DFT results

According to HSE06 hybrid DFT, MoCuO4 (Cmcm, no. 63) has a calculated E_gap of 3.50 eV.
According to GAM, Ni substituting for Au in LaAu2ZnAl2 (C2/m) (1 in 8) has a DOS within ~0.4 eV of EF of 0.580 states/eV per atom.
At the HISS level, MgBaTe2O7 (Ama2, no. 40) shows a calculated widest DOS gap near the Fermi level EF of 4.978 eV and a calculated E_LUMO − E_HOMO of 4.978 eV.
According to r2SCAN meta-GGA, Lu2C3N6 (R-3c, no. 167) has a cell parameter a of 6.269 Å and a unit-cell edge length c of 29.46 Å. As measured, it has a = 6.267, c = 29.367 Å (293 K, diffraction).
At the optB88-vdW level, CrMn4Ti3 (Im-3m, no. 229) shows a net spin moment of 0.11 μB per atom.
According to DFT (PBEsol), the (010) surface of ZnBe2Te3 (Cc, no. 9) (6.1 Å thick) has a valence band maximum below the vacuum level of 5.33 eV.
According to r²SCAN-L, a neutral selenium-on-rhodium antisite defect (Se(Rh)) in Rh6LaSe8 (R-3, no. 148) (30-atom supercell, elemental reference states) (remark: doubtful: it includes the strain energy of another functional's geometry) has a ΔEf of 1.59 eV.
According to HSE06 hybrid DFT, the (110) surface of NiRuY2 (Fm-3m, no. 225) (4.7 Å thick) has a workfunction of 3.02 eV.
At the r²SCANh level, an arsenic-on-sulfur substitution (As(S)) (site 5 of 6) in ordered ZnS0.75Te0.25 (Cm, no. 8) (substitution level 1/12) shows a calculated E_LUMO − E_HOMO of 0.000 eV.
According to HSE12s, the (100) surface of Sc2S2Se (Immm) (11.1 Å film) has a calculated E_gap of 2.09 eV.
At the HISS level, a (100) film of WIr3 (about 9 Å thick ({0001} on the underlying hexagonal axes), with Rh for the outermost Ir) shows a workfunction of 5.19 eV.
According to r²SCAN+D4, a sheet of CuO2 (R-3m) (4 layers) has a workfunction of 7.85 eV.
At the r2SCAN meta-GGA level, a neutral palladium-site vacancy (V(Pd)) (next to 2 Pd) in Pd3Sr3Si (P-1, no. 2) (28-site supercell) shows a DOS within ~0.4 eV of EF of 0.475 states/eV per atom.
At the rev-vdW-DF2 level, a platinum-on-palladium substitution (Pt(Pd)) (12-fold site) in Pd3SrSi (C2/m, no. 12) (substitution level 1/18) (remark: doubtful: it includes the strain energy of another functional's geometry) shows a substitution energy of -0.27 eV.
According to HSE12s, a neutral iodine-site vacancy (V(I)) in a sheet of InYI6 (32-site supercell) has an EA of 4.67 eV.
According to DFT (PBEsol), a neutral barium-on-sodium antisite defect (Ba(Na)) (8-fold site) in Ba6Na16N (Im-3m, no. 229) (46-atom supercell, elemental reference states) has a ΔEf of 0.34 eV.